DFT results

compound  space group  case  functional  remark  theoretical electronic band gap [eV]  measured
BaSr2O3  P-3m1  -  r2SCAN+D3(BJ)  -  3.16  -
tetragonal YBaF5  P4/mmm  -  AM05  -  6.64  -
TaRh2B4  Immm  -  DFT (PBEsol)  -  0.00  -
Zr2InN  R3m  -  r2SCAN+SOC  -  0.00  -
monoclinic ZnNiRhCa2  Cm  -  AM05  -  0.00  -
orthorhombic AgPSe  Pnma  -  DFT (PBEsol)  -  0.00  -
BaSnSb2O8  P-3m1  -  DFT (PBEsol)  doubtful: two programs disagree under PBEsol  1.29  -
orthorhombic HfLa2N  Immm  -  hybrid DFT (HSE06)  -  0.00  -
rhombohedral ordered Ga0.5Al0.5N  R-3m  under 12 GPa  DD-RSH-CAM  -  4.76  -
cubic ZnAu4La  F-43m  -  N12  -  0.00  -
InAl4AsSb4  R3m  -1.5% uniaxial strain along [11-20]  DFT (r2SCAN)  -  0.23  -
tetragonal Al3InP2Sb2  P-4m2  -  GW (G₀W₀@r2SCAN)  -  1.87  -
Ca2CuO3  Immm  +2% biaxial strain in the (100) plane  PBEsol+DMFT  -  1.40  unstrained Ca2CuO3 (Immm): band gap 1.7 eV (electron spectroscopy)
monoclinic Cd3MgTeS2Se  Pm  -  r2SCANh+SOC  -  1.84  -
tetragonal PdCa2  I4/mmm  -  HISS  -  0.00  -
tetragonal BiIn2Pt4Ti4Sb  I-4  [110] axis strained uniaxially by +3%  hybrid DFT (HSE06)  -  1.10  -
cubic Ru4YLa  F-43m  -  vdW-DF-cx  -  0.00  -
orthorhombic ordered Sn0.375Si0.125Ge0.5  Pmm2  under 3 GPa  DFT (PBEsol)  -  0.00  -
tetragonal Al2Cu4TiSc  P4/mmm  -  hybrid DFT (HSE06)  -  0.00  -
trigonal Al3B3As4Sb2  P3m1  +1.5% biaxial strain parallel to (0001), zero out-of-plane strain  hybrid DFT (HSE06)  -  0.00  -
monoclinic CsH2As  C2  -  HISS+SOC  -  2.55  -
orthorhombic SiO2 (silica)  Ibam  under 6 GPa  SCAN+rVV10  -  5.76  SiO2 (phase not stated) at ambient pressure: band gap 9.0 eV (300 K)
triclinic Cu2TlCsBr3Cl  P1  -  hybrid DFT (HSE06)  -  3.86  -
tetragonal ordered PbS0.4Se0.6  I4/mmm  +3% biaxial strain parallel to (001), zero out-of-plane strain  GW (G₀W₀@HSE06)  -  0.94  -